Computed values

crystal & space group & functional & computed bandgap energy [eV] & expt. \\
\hline
α-GaO(OH) & Pnma & PBE0 & 6.2 & GaO(OH) (Pnma): band gap = 4.9 eV (nanostructure, UV-vis absorption) \\
Sc3O2S2 & C2/m & DFT (r2SCAN) & 0.0 & - \\
HgIn2Te3Se & P3m1 & r2SCAN+rVV10 & 0.0 & - \\
Cu2CdSiTe2Se2 & Fmm2 & hybrid DFT (HSE06) & 1.2 & - \\
PbHfCl6 & R-3 & hybrid DFT (HSE06) & 4.3 & - \\
SrO2 & I4/mmm & PBE0 & 5.3 & - \\
CoTi4I3 & Amm2 & DFT (r2SCAN) & 0.0 & - \\
ordered Hf0.25Ti0.75O2 & Cm & HSE06+D3 & 3.9 & - \\